Simulation summary

- ScGaGeSiO7 (P1): r2SCAN lattice constant a 4.804 Å, lattice constant b 5.181 Å, lattice constant c 5.306 Å, density 4.389 g/cm³, mean distance to the nearest neighbour 1.741 Å, shortest distance from Ga to its first shell of neighbours 1.909 Å
- VTaSi2 (Cmmm): PBEsol (remark: doubtful: it includes the strain energy of another functional's geometry) formation energy -0.3 eV/atom
- Sc2Ag5Al (R-3m), lattice parameters set to La2Ag5Al values: PBE density of states within about 0.2 eV of the Fermi level 0.715 states/eV per atom
- CuCoAl2 (P4/mmm): PBE formation energy -0.4 eV/atom
- TiNiGe (Pnma), at 9 gigapascals: PBEsol lattice constant a 6.063 Å, lattice constant b 3.650 Å, lattice constant c 6.979 Å, density 7.707 g/cm³, mean distance to the nearest neighbour 2.387 Å, shortest distance from Ni to its first shell of neighbours 2.308 Å [experiment: TiNiGe (NiTiSi type, Pnma) at ambient pressure: density 7.11 g/cm³ (293 K, X-ray density, X-ray diffraction); TiNiGe (Pnma): a = 6.244, b = 3.747, c = 7.147 Å (powder, experimental cell quoted from ICSD 53862, on the paper's own axes)]
- LaYNb2O8 (P2): r2SCAN electron effective mass 1.88 m_e
- InScO3 (P3m1), -1.2% equibiaxial strain in (11-20): PBEsol electron effective mass 0.36 m_e
- marcasite-type RuSb2, -1.2% equibiaxial strain in (001): PET-MAD-S 1.6+D3(BJ) (machine-learned potential) (remark: without LO-TO splitting) highest zone-center phonon 257 cm-1
- SiPdGe (P4/nmm): PBE formation energy 0.0 eV/atom
- ZrTiS4 (P4/nbm), initial space group P4/nbm: PBE formation energy -1.2 eV/atom
- Mo2SSe3, sheet, +1.5% uniaxial strain along a shortest lattice vector: vdW-DF-cx (remark: doubtful) electron affinity 3.9 eV
- GaAlAs2 (R3m), -2.4% biaxial strain in the (0001) plane: PBEsol energy relative to the unstrained cell 13.92 meV/atom, mean in-plane stress, positive in tension -4.150 GPa